Calculated properties

Formula & Space group & Case & experiment & Functional & Remark & Result \\
\hline
NaLi3ScNbN4 & Pm & - & - & PBEsol & - & volume 11.1 A^3/atom \\
Cd$_2$AsI & P3m1, #156 & - & - & HSE06 & - & theoretical E$_g$ (direct) 0.533 eV \\
Ti$_3$CoNi$_2$GeSi$_2$ & Pm, #6 & - & - & r²SCAN & doubtful: it includes the strain energy of another functional's geometry & E$_f$ -0.75 eV per atom \\
YB2C2 & P4/mbm & Sc substituting for Y, 1 in 8 & - & r²SCAN & - & DOS within ~0.4 eV of E$_F$ 0.170 states/eV per atom \\
ordered Zn$_{0.75}$Cd$_{0.25}$Cl$_2$ & R$\bar{3}$m, #166 & nanosheet, 2 layers thick & - & r2SCAN+D3(BJ) & - & CBM depth below vacuum 3.24 eV \\
Ru2CoPtAl4 & P4/mmm & - & - & PBEsol & - & DOS within ~0.2 eV of E$_F$ 0.423 states/eV per atom; polycrystalline shear modulus in the Voigt-Reuss-Hill approximation 110.3 GPa; Young's modulus E in the Hill approximation 281.4 GPa; second-order elastic constant C$_{11}$ 323.9 GPa; second-order elastic constant C$_{12}$ 154.4 GPa; second-order elastic constant C$_{13}$ 140.6 GPa \\
Cs4Si2AsP3 & Cm & - & - & PBE+D3(BJ) & - & m$_h$* (harmonic average over directions) 0.682 m_e \\
AuCu2Al & Pmmm & (110) surface, 4.4 Å film & - & revPBE & - & DOS within ~0.2 eV of E$_F$ 0.310 states/eV per atom \\
PbSnS$_2$(010) & Amm2, #38 & d$_{slab}$ = 10.3 Å & bulk PbSnS2 (Pnma): optical gap 1.05 eV & HSE06@PBE & - & theoretical VBM–CBM gap 1.53 eV \\
ordered In$_{0.5}$Ga$_{0.5}$As & Amm2, #38 & - & - & r²SCAN & - & m$_h$* (harmonic average over directions) 0.062 m_e \\
Lu2NbVO8 & I-4 & neutral Li interstitial, 24-atom cell & - & LAK & - & net spin magnetisation per cell 1 μB; largest local spin magnetic moment μ$_{spin}$ 0.541 μB \\
Si2GeC & P-4m2 & - & - & LDA & - & DOS within ~0.4 eV of E$_F$ 0.167 states/eV per atom \\
CuAu-type NiPt & - & - & - & PBEsol & - & volume 12.8 A^3/atom \\
CaF2-type cobalt disilicide(111) & - & d$_{slab}$ = 9.2 Å & - & PBE & doubtful: it includes the strain energy of another functional's geometry & specific surface energy 1.54 J/m^2 \\
ordered In$_{0.25}$Al$_{0.75}$N(11$\bar{2}$0) & P3m1, #156 & d$_{slab}$ = 4.8 Å & - & PBEsol & - & CBM depth below vacuum 4.16 eV \\
VF2 & P42/mnm & neutral V vacancy, 24-atom cell & - & PBE & - & theoretical largest energy gap near the Fermi level 0.714 eV; theoretical E$_{LUMO}$ − E$_{HOMO}$ 0.000 eV \\
Na2S & Pnma & neutral Na vacancy (4-fold site), 24-atom cell, S-rich & - & PBEsol & - & energy of formation 1.14 eV \\
ordered Ge$_{0.75}$Si$_{0.25}$(10$\bar{1}$0) & P6$_3$mc, #186 & 10.2 Å film with H-terminated surfaces & - & HSE06@PBE & - & IP 4.76 eV \\
Mn$_2$Pt$_3$Ni$_3$ & P4mm, #99 & neutral Mn-on-Ni antisite defect (Mn$_{\mathrm{Ni}}$) (next to 4 Mn, 6 Ni and 2 Pt), 32-atom simulation cell, with respect to the elemental phases & - & MACE-MPA-0 (machine-learned potential) & - & energy of formation 0.45 eV \\
HfSeS & P3m1, #156 & - & - & HSE06@PBE & - & theoretical VBM–CBM gap 1.39 eV \\
MgPb$_3$(11$\bar{2}$0) & P$\bar{6}$m2, #187 & d$_{slab}$ = 5.3 Å & - & optB88-vdW & - & specific surface energy 0.49 J/m^2 \\
1T-chromium ditelluride & - & nanosheet, 2 layers thick & - & r2SCAN+rVV10 & - & magnetization M 0.87 μB/atom \\
ordered Sn$_{0.5}$Ge$_{0.5}$Se & P2$_1$/m, #11 & - & - & rev-vdW-DF2 & - & volume 25.6 A^3/atom \\
1T-stannic selenide & - & nanosheet, 4 layers thick & - & r²SCAN & - & average electron effective mass 0.33 m_e \\
TiSi (titanium monosilicide) & Cmmm, #65 & (010) surface plane, d$_{slab}$ = 8.3 Å & - & PBEsol & - & average nearest-neighbor distance 2.620 Å; vertical distance between the film's topmost and bottommost nuclei 6.173 Å; separation of the closest pair of atoms 2.619 Å \\
CoCuSn$_2$(11$\bar{2}$0) & P$\bar{3}$m1, #164 & d$_{slab}$ = 4.0 Å & - & r²SCAN & doubtful: it includes the strain energy of another functional's geometry & specific surface energy 1.15 J/m^2 \\
WMo2C3 & P-6m2 & Nb substituting for Mo, 12.5% Nb & - & PBEsol & - & DOS within ~0.4 eV of E$_F$ 0.250 states/eV per atom \\
fcc gold(111) & - & d$_{slab}$ = 7.1 Å & bulk Au (Fm-3m): band gap 0 eV (a metal, no gap) & PBE+D4 & - & theoretical VBM–CBM gap 0.00 eV \\
NbMo & Cmmm & (100) surface, 4.8 Å film & - & PBEsol & doubtful: it includes the strain energy of another functional's geometry & specific surface energy 3.24 J/m^2 \\
YMnAl(100) & P4/nmm, #129 & d$_{slab}$ = 8.4 Å & - & r²SCAN & doubtful: it includes the strain energy of another functional's geometry & specific surface energy 1.44 J/m^2 \\
Ba$_2$SnTiO$_6$ & Fm$\bar{3}$m, #225 & substitutional Sc impurity at the Sn site (Sc$_{\mathrm{Sn}}$), 1 of 4 replaced & - & PBEsol & - & a 8.125 Å; average bond length at the dopant site (6 nearest neighbors) 2.113 Å; relative variation of the volume per atom 0.323 % \\
Ti$_2$PtNiSi$_2$(010) & Pmc2$_1$, #26 & d$_{slab}$ = 7.2 Å & - & r²SCAN & - & work function 4.26 eV \\